{"formula": "TlGaO2Cl2", "sg": "C2/c", "xc": "SCAN+rVV10", "V/N [A^3/atom]": 18}
{"formula": "AgNi", "sg": "Pm-3m", "xc": "HSE06", "incompressibility [GPa]": 196}
{"formula": "TiRh₄Al₃", "sg": "I4/mmm", "xc": "r2SCAN+SOC", "average DOS within approximately ±0.2 eV of the Fermi level [states/eV per atom]": 0.580}
{"formula": "La₂Rh₃Ge", "sg": "R-3m", "case": "(0001) in-plane biaxial strain of -4.5%, no out-of-plane cell relaxation", "xc": "optB88-vdW", "average DOS within approximately ±0.2 eV of the Fermi level [states/eV per atom]": 0.525}
{"formula": "Pt₂In₂B", "sg": "Immm", "xc": "PET-MAD-S 1.6 (machine-learned potential)", "V/N [A^3/atom]": 17}
{"formula": "P₂Te₅", "sg": "C2/m", "xc": "r2SCAN+D3(BJ)", "formation energy per atom [eV/atom]": 0.1}
{"formula": "Cd₃Te₂Cl₂", "sg": "I2₁3", "xc": "HSE06", "formation energy per atom [eV/atom]": -0.8}
{"formula": "LaSF", "sg": "R-3m", "xc": "LAK", "calculated minimum direct band gap [eV]": 3.649, "measured": "LaSF (P4/nmm): band gap = 2.71 eV (powder, diffuse reflectance)"}